At the HSE06 level, neutral V_Nb in tetragonal Ta2NbAl9 in I4/mmm, no. 139 (48 atoms per supercell) shows a DOS near E_F (about ±0.4 eV) of 0.149 states/eV per atom.

At the r2SCAN level, neutral O_i in monoclinic CaMg8Al4 in C2/m, no. 12 (26 atoms per supercell) shows a DOS near E_F (about ±0.4 eV) of 0.337 states/eV per atom.

At the HSE06 level, a neutral Te vacancy (next to 6 Sn) in InSn3Te4 in P4/mmm (32-atom cell) shows a DOS near E_F (about ±0.4 eV) of 0.244 states/eV per atom.

According to r2SCAN, neutral V_Se in monoclinic Sc4AuSeS2 in P2/m, no. 10 (32 atoms per supercell) has a DOS near E_F (about ±0.4 eV) of 0.578 states/eV per atom.

According to vdW-DF2, neutral V_Co in orthorhombic TiCoAl4 in Amm2, no. 38 (36 atoms per supercell) has a DOS near E_F (about ±0.4 eV) of 0.563 states/eV per atom.

At the SCAN+rVV10 level, Se_Te (site 3 of 3) in monoclinic Y8Sb3Te4 in C2/m, no. 12 (1 of 8 replaced) shows a DOS near E_F (about ±0.4 eV) of 0.456 states/eV per atom.

According to PBEsol, a neutral Zn vacancy (5-fold site) in Ca2Zn3Ga4Sn in P-4m2 (30-atom cell) has a DOS near E_F (about ±0.4 eV) of 0.313 states/eV per atom.

According to N12, neutral V_Y in rhombohedral Y3Mn3S8 in R-3m, no. 166 (28 atoms per supercell) (remark: not the ground state) has a DOS near E_F (about ±0.4 eV) of 0.407 states/eV per atom, a spin polarisation in the vicinity of the Fermi level of 61.11 %, a total magnetic moment per cell of 25 Bohr magnetons and a largest single-site spin moment (m_max) of 3.900 Bohr magnetons.

According to PBEsol, Sc_W in orthorhombic WAlO4 in Cmmm, no. 65 (1 of 4 replaced) (remark: doubtful: the average over energy may be far from the value at the Fermi level itself, and can even change the other way) has a DOS near E_F (about ±0.4 eV) of 0.123 states/eV per atom.

At the PBEsol level, Al substituting for Sn in Zr5Pb3Sn in P63/mcm (1 in 4) shows a DOS near E_F (about ±0.4 eV) of 0.623 states/eV per atom.

According to r2SCAN, Li substituting for Pt in L10 CoPt in P4/mmm (1 in 16) has a DOS near E_F (about ±0.4 eV) of 0.805 states/eV per atom, a spin polarisation in the vicinity of the Fermi level of -64.94 %, a total magnetic moment per cell of 39.13 Bohr magnetons and a largest single-site spin moment (m_max) of 2.205 Bohr magnetons.

At the HISS level, a neutral Ga vacancy (4-fold site) in Ba3Ga5 in P63/mmc (32-atom cell) shows a DOS near E_F (about ±0.4 eV) of 0.338 states/eV per atom.

According to r2SCAN+SOC, monoclinic Pd11SiIn4 in Cm, no. 8 (short dopant–dopant distance) has a DOS near E_F (about ±0.4 eV) of 0.351 states/eV per atom.

According to HSE06, neutral C_i in orthorhombic HfTa3Si2 in Fmm2, no. 42 (36 atoms per supercell) has a DOS near E_F (about ±0.4 eV) of 0.389 states/eV per atom.

According to r2SCAN, Sb substituting for Bi in Zr6Bi2As in P31m (1 in 6) has a DOS near E_F (about ±0.4 eV) of 0.773 states/eV per atom.

At the PBEsol+SOC level, rhombohedral Sc3Hf5P8 in R-3m, no. 166 shows a DOS near E_F (about ±0.4 eV) of 0.357 states/eV per atom.

At the optPBE-vdW level, cubic Hf4BN3 in Pm-3m, no. 221 shows a DOS near E_F (about ±0.4 eV) of 0.279 states/eV per atom.

At the r2SCAN level, Si_Ge (site 3 of 4) in orthorhombic Zr2CuGe4 in Cmcm, no. 63 (Si doping level: 6.25%) shows a DOS near E_F (about ±0.4 eV) of 0.304 states/eV per atom.

According to optB86b-vdW, orthorhombic PtNi5Al6 in Pmmm, no. 47 has a DOS near E_F (about ±0.4 eV) of 0.419 states/eV per atom.

At the SCAN+rVV10 level, rhombohedral La8P3Se5 in R-3m, no. 166 shows a DOS near E_F (about ±0.4 eV) of 0.412 states/eV per atom.

At the r2SCAN level, neutral Sn_Mo (site 2 of 2) in monoclinic Mo2SnSe6 in Cm, no. 8 (27 atoms per supercell) (remark: doubtful: the cells may differ in a second way, such as a distortion that only some of them made, so their differences needn't come from the stated change) shows a DOS near E_F (about ±0.4 eV) of 0.241 states/eV per atom.

At the HSEsol level, trigonal Mg3Y3Au2Cu in P31m, no. 157 shows a DOS near E_F (about ±0.4 eV) of 0.656 states/eV per atom.

According to HSE06, tetragonal MgIrSn in P4/nmm, no. 129 has a DOS near E_F (about ±0.4 eV) of 0.305 states/eV per atom, a modulus of rigidity (Hill average) of 38.80 GPa, a Young's modulus (Voigt–Reuss–Hill average) of 102.8 GPa, a C11 of 192.0 GPa, a C12 of 56.44 GPa and a C13 of 54.10 GPa.

According to r2SCAN, UBi2 in P4/nmm (remark: not the ground state) has a DOS near E_F (about ±0.4 eV) of 1.366 states/eV per atom, a spin polarisation in the vicinity of the Fermi level of 56.25 % and a largest single-site spin moment (m_max) of 2.439 Bohr magnetons. Measurements on it find an ordered moment of 2.1 μB (for U).

According to HSE06, tetragonal Y2Ni4CuP3 in P-4m2, no. 115 has a DOS near E_F (about ±0.4 eV) of 0.321 states/eV per atom.

At the r2SCAN level, Cd_Al (14-fold site) in monoclinic LaCu4Al8 in C2/m, no. 12 (1 of 16 replaced) shows a DOS near E_F (about ±0.4 eV) of 0.250 states/eV per atom.

At the HSE06 level, neutral V_Au in trigonal Pd2AuAgSn4 in P-3m1, no. 164 (32 atoms per supercell) shows a DOS near E_F (about ±0.4 eV) of 0.357 states/eV per atom.

According to PBEsol, alpha-ZrSi has a DOS near E_F (about ±0.4 eV) of 0.310 states/eV per atom.

At the HSE06 level, neutral V_Sr in hexagonal SrPd3Au2 in P6/mmm, no. 191 (36 atoms per supercell) shows a DOS near E_F (about ±0.4 eV) of 0.394 states/eV per atom.

At the r2SCAN level, tetragonal Mg2Y3Sc in P4/mmm, no. 123 shows a DOS near E_F (about ±0.4 eV) of 1.252 states/eV per atom.

At the HSE03 level, Cu3Al in I4/mmm shows a DOS near E_F (about ±0.4 eV) of 0.254 states/eV per atom.

At the PBEsol level, a neutral Pd vacancy in Ca6Pd2Ge in P31m (27-atom cell) shows a DOS near E_F (about ±0.4 eV) of 0.639 states/eV per atom.